Simulation summary

[HSE06] BaPO3 (Fm-3m): calculated band gap = 2.02 eV
[TM] MoGaSb (I4mm, no. 107), keeping the MoAlSb lattice: DOS within ~0.2 eV of E_F = 0.154 states/eV per atom, mean magnitude of the group velocity on the Fermi surface = 3.435 10⁵ m/s
[SevenNet-0 (machine-learned potential)] Al2GeSe (I-42d, no. 122): volume = 23.8 A^3/atom
[r2SCAN+SOC] ordered In1.5Al0.5Se3 (R3, no. 146), +1.5% equibiaxial strain in (0001): volume = 24.9 A^3/atom
[PET-OMat-S (machine-learned potential)] TiMnRhSn (F-43m, no. 216): enthalpy of formation = -0.45 eV/atom
[r²SCAN] Ti3MoSi2 (Fmm2, no. 42), +2% uniaxial strain parallel to [010] (remark: without LO-TO splitting): maximum zone-center phonon frequency (no LO-TO splitting) = 463 cm-1
[PBEsol] RbK2LaBr6 (R3, no. 146), +1% equibiaxial strain in (0001): lowest ω_opt(Γ) (< 0 if imaginary) = 36.04 cm-1, average high-frequency dielectric constant = 2.722, static refractive index n(0) averaged over directions = 1.650, birefringence n_∥ − n_⊥ relative to the optic axis = -0.005
[r2SCAN+SOC] Sc3GaAl2N6 (P3m1, no. 156), keeping the In3GaAl2N6 lattice: calculated band gap = 3.23 eV
[GFN1-xTB (tight binding)] Pd7In (I4/mmm, no. 139), +1% uniaxial strain parallel to [100]: lowest ω_opt(Γ) (< 0 if imaginary) = 74.17 cm-1
[HSE06] TiMo2Sb (P42/mmc): DOS within ~0.2 eV of E_F = 0.425 states/eV per atom
[PBEsol] Mg4SnGeO8 (F-43m, no. 216) (remark: without LO-TO splitting): maximum zone-center phonon frequency (no LO-TO splitting) = 749 cm-1
[HSE06+D3(BJ)] V2CP2 (C2/m) (remark: without LO-TO splitting): maximum zone-center phonon frequency (no LO-TO splitting) = 718 cm-1
[HSE06] Sc2HfCu (P4/mmm, no. 123), -1% uniaxial strain parallel to [001]: volume = 20.5 A^3/atom
[PBEsol] TiV (Imma, no. 74): volume = 14.7 A^3/atom
[LDA+U] GdCo3B2 (P6/mmm, no. 191): net spin moment = 1.17 μ_B/atom [experiment: saturation moment per atom 1.15 μB]
[PBEsol] In4AlGaN4Sb2 (P1, no. 1): lowest ω_opt(Γ) (< 0 if imaginary) = 46.23 cm-1
[r²SCAN] Sc6CoNi3Zn2 (I4mm, no. 107): B_0 = 104 GPa
[evGW0@PBEsol] Rb3AuBr2 (Immm, no. 71): calculated band gap = 5.77 eV
[r²SCAN] Ti4MoWAl6 (C2/m, no. 12): volume = 15.6 A^3/atom
[r²SCAN] CoC2N2S2 (C2/m, no. 12): largest local spin magnetic moment μ_spin = 2.545 μ_B [experiment: ordered moment 3.02 μB (for Co, 1.5 K, neutron powder diffraction)]
[PET-OMat-S (machine-learned potential)] AgZn2GaS4 (I-42m): Hill-averaged shear modulus G_H = 26.49 GPa, E_Hill = 69.97 GPa, elastic stiffness constant C11 = 88.22 GPa, elastic stiffness constant C12 = 55.70 GPa, elastic stiffness constant C13 = 53.42 GPa, elastic stiffness constant C33 = 84.39 GPa
[PBEsol] PdAu4Sn (C2/m, no. 12), +0.75% equibiaxial strain in (010): volume = 17.4 A^3/atom
[HSE06] TiRh5 (Cmmm, no. 65), -1% uniaxial strain parallel to [001]: lowest ω_opt(Γ) (< 0 if imaginary) = 135.8 cm-1
[PET-MAD-S 1.6 (machine-learned potential)] anti-CdI2-type Ti2O (P-3m1): lowest ω_opt(Γ) (< 0 if imaginary) = 163.5 cm-1